{"compound": "Ga2CS", "space_group": "I-42d", "system": "fixed Al2CS cell", "method": "rSCAN", "theoretical smallest direct gap [eV]": 2.038}
{"compound": "Ga4PAsSb2", "space_group": "Amm2", "method": "r2SCAN meta-GGA", "remark": "without LO-TO splitting", "highest Γ-point phonon frequency [cm⁻¹]": 321}
{"compound": "CaScTaCu2", "space_group": "I-4m2", "method": "DFT (PBEsol)", "average volume per atom [Å³ per atom]": 19.6}
{"compound": "theta-manganese mononitride", "system": "+2.4% equibiaxial strain in (001), other strain components zero", "measured": "unstrained MnN (theta-MnN, tetragonally distorted NaCl type, I4/mmm): ordered moment = 3.3 μB (for Mn, 300 K, neutron powder diffraction)", "method": "DFT (PBEsol)", "density of states within about 0.4 eV of the Fermi energy [states/eV per atom]": 0.470, "maximum phonon frequency at Γ (simulation cell) [cm⁻¹]": 522.4, "max. atomic spin moment m_s [μ_B]": 2.900, "strain energy per atom [meV per atom]": 16.14, "mean in-plane normal stress in the tension-positive convention [GPa]": 11.86}
{"compound": "NaAcSbH", "space_group": "P-6m2", "system": "uniaxial strain ε = +1% along [0001]", "method": "r2SCAN meta-GGA", "strain energy per atom [meV per atom]": 0.610, "uniaxial stress σ (positive in tension) [GPa]": 0.818}
{"compound": "W2Re2TeSSe6", "space_group": "Pm", "method": "SevenNet-l3i5 (machine-learned potential)", "remark": "doubtful: it includes the strain energy of another functional's geometry", "formation enthalpy [eV per atom]": -0.35}
{"compound": "RhAl3S6", "space_group": "R-3", "system": "uniaxial strain ε = -0.8% along [0001]", "method": "DFT (PBEsol)", "lowest optical phonon frequency at Γ (imaginary shown as negative) [cm⁻¹]": 142.7}
{"compound": "chalcopyrite copper gallium ditelluride", "system": "uniaxial strain ε = +0.75% along [001]", "method": "DFT (PBEsol)", "average volume per atom [Å³ per atom]": 26.8}
{"compound": "Ga3Al2N4P", "space_group": "R3m", "system": "+1% equibiaxial strain in (10-10), other strain components zero", "method": "r2SCAN meta-GGA", "average nearest-neighbor distance ⟨d_NN⟩ [Å]": 1.969, "minimum distance from N to its nearest neighbors [Å]": 1.906, "maximum first-shell N–neighbour separation r_max [Å]": 2.001}
{"compound": "ordered Sn0.125Ge0.75Si0.125", "space_group": "I-4", "system": "(001) in-plane biaxial strain of +3%", "method": "DFT (PBEsol)", "lowest optical phonon frequency at Γ (imaginary shown as negative) [cm⁻¹]": 68.91}
{"compound": "RbAgSe", "space_group": "P4/nmm", "method": "PET-OMat-S (machine-learned potential)", "bulk modulus B_0 [GPa]": 23}
{"compound": "Cu2SnSb", "space_group": "R-3m", "method": "DFT (PBEsol)", "average volume per atom [Å³ per atom]": 19.0}